{"formula": "GeBr4", "sg": "I-42m", "case": "at 1.5 GPa", "xc": "LDA", "average volume per atom [Å^3/atom]": 27.8, "observed": "GeBr4 (P21/c) at ambient pressure: volume 34.68 Å³/atom (93 K, diffraction)"}
{"formula": "CdHg2ZnS4", "sg": "#42", "xc": "r²SCAN", "average volume per atom [Å^3/atom]": 24.1}